Task: estimate the r2SCAN meta-GGA result for Li₆MnS₄ [P4₂/nmc].
Answer: largest on-site spin moment (sphere-integrated) 4.20 μB

Q: What does r²SCAN+U give for NaMn(CO₃)₂ [P1̄]?
A: The largest on-site spin moment (sphere-integrated) is 3.43 μB.

Q: What does r2SCAN meta-GGA give for Ti₁₀VSb₅ [I422]?
A: The largest on-site spin moment (sphere-integrated) is 1.15 μB.

Task: estimate the r2SCAN meta-GGA result for Sr2Co2As2N [C2/m].
Answer: largest on-site spin moment (sphere-integrated) 1.50 μB

Q: What does r2SCAN meta-GGA give for La₃GaSi₂ [Pnma]?
A: The largest on-site spin moment (sphere-integrated) is 0.19 μB, the mean spin splitting ⟨ΔEs⟩ of the filled bands (topmost 1 eV) is 0.017 eV, the average spin splitting in the lowest 1 eV of unoccupied states is 0.024 eV, the maximal spin polarization P of the charge current is 16 % and the energy difference E_non-AM − EAM between the most stable non-altermagnetic and altermagnetic orders is 3.4 meV per magnetic atom.

Task: estimate the r2SCAN meta-GGA result for CaRuO3 [R-3].
Answer: largest on-site spin moment (sphere-integrated) 1.08 μB

Task: estimate the r²SCAN+U result for SrLaMnTiO₆ [Pc].
Answer: largest on-site spin moment (sphere-integrated) 3.27 μB and energy difference E_non-AM − EAM between the most stable non-altermagnetic and altermagnetic orders -0.4 meV per magnetic atom

Q: What does r²SCAN+U give for LiFeW2O8 [C2/c]?
A: The largest on-site spin moment (sphere-integrated) is 4.01 μB.
Experiment gives it an ordered moment of 4.2 μB (for Fe, give or take 0.1, the amplitude of a nearly circular cycloid, at 5 K, by neutron diffraction, on a powder).

Task: estimate the r²SCAN+U+rVV10 result for K₃Na₃CoBr₈ [R3̄m].
Answer: largest on-site spin moment (sphere-integrated) 2.71 μB

Q: What does r²SCAN+U+rVV10 give for Pb2MnSnBr8 [P2/m]?
A: The largest on-site spin moment (sphere-integrated) is 4.57 μB.

Q: What does r²SCAN+rVV10 give for La₆FeCl₁₁ [C2/m]?
A: The largest on-site spin moment (sphere-integrated) is 0.72 μB.

Q: What does r2SCAN meta-GGA give for Sr2MnRh4Ge3 [P-4m2]?
A: The largest on-site spin moment (sphere-integrated) is 3.83 μB.

Q: What does r2SCAN meta-GGA give for Ba₄Os₆O₁₈Cl [I23]?
A: The largest on-site spin moment (sphere-integrated) is 0.59 μB.

Q: What does r²SCAN+U give for CoSn(PO₄)₂ [P2₁/m]?
A: The largest on-site spin moment (sphere-integrated) is 2.60 μB.

Q: What does r2SCAN meta-GGA give for BaV₆Se₈ [R3̄]?
A: The largest on-site spin moment (sphere-integrated) is 1.77 μB.

Task: estimate the r²SCAN+U+rVV10 result for Ga2VCl8 [C2/c].
Answer: largest on-site spin moment (sphere-integrated) 2.49 μB

Q: What does r²SCAN+U give for Mg₁₄ZnNiO₁₆ [P4/mmm]?
A: The largest on-site spin moment (sphere-integrated) is 1.68 μB.

Q: What does r²SCAN+rVV10 give for SrGdCuTeS₂ [Cmcm]?
A: The largest on-site spin moment (sphere-integrated) is 6.97 μB and the energy difference E_non-AM − EAM between the most stable non-altermagnetic and altermagnetic orders is -0.3 meV per magnetic atom.

Q: What does r2SCAN meta-GGA give for Zr₅Mn₄Pt [P4/mmm]?
A: The largest on-site spin moment (sphere-integrated) is 3.60 μB.

Q: What does r2SCAN meta-GGA give for Ti₈CrBi₂ [Immm]?
A: The largest on-site spin moment (sphere-integrated) is 1.06 μB.

Task: estimate the r2SCAN meta-GGA result for CsRb₃Os₂O₈ [P3̄m1].
Answer: largest on-site spin moment (sphere-integrated) 0.66 μB

Task: estimate the r2SCAN meta-GGA result for Ti₃Ir [Fm3̄m].
Answer: largest on-site spin moment (sphere-integrated) 1.33 μB

Task: estimate the r2SCAN meta-GGA result for Y₂CoS [Cmcm].
Answer: largest on-site spin moment (sphere-integrated) 1.51 μB

Task: estimate the r2SCAN meta-GGA result for Y₄FeAl [C2/m].
Answer: largest on-site spin moment (sphere-integrated) 2.26 μB

Task: estimate the r²SCAN+U result for MgCoF₅ [Immm].
Answer: largest on-site spin moment (sphere-integrated) 3.13 μB

Task: estimate the r²SCAN+U result for Ce₅Ta₂O₁₂ [C2/m].
Answer: largest on-site spin moment (sphere-integrated) 0.98 μB

Task: estimate the r2SCAN meta-GGA result for V₂Cr₄Ga₃C₃ [C2/c].
Answer: largest on-site spin moment (sphere-integrated) 1.47 μB and energy difference E_non-AM − EAM between the most stable non-altermagnetic and altermagnetic orders -10 meV per magnetic atom

Task: estimate the r²SCAN+U result for Ga₄Cr₂O₉ [P3̄c1].
Answer: largest on-site spin moment (sphere-integrated) 2.42 μB and energy difference E_non-AM − EAM between the most stable non-altermagnetic and altermagnetic orders -2.9 meV per magnetic atom

Q: What does r²SCAN+U give for MnSc2SnO6 [R3]?
A: The largest on-site spin moment (sphere-integrated) is 4.18 μB.

Q: What does r²SCAN+rVV10 give for Rb₃Sc₂NpTe₆ [C2/m]?
A: The largest on-site spin moment (sphere-integrated) is 3.83 μB.

Q: What does r2SCAN meta-GGA give for Mn₂Rh [Cmcm]?
A: The largest on-site spin moment (sphere-integrated) is 3.78 μB.

Q: What does r2SCAN meta-GGA give for Li2HgAlF8 [Cmmm]?
A: The largest on-site spin moment (sphere-integrated) is 0.27 μB.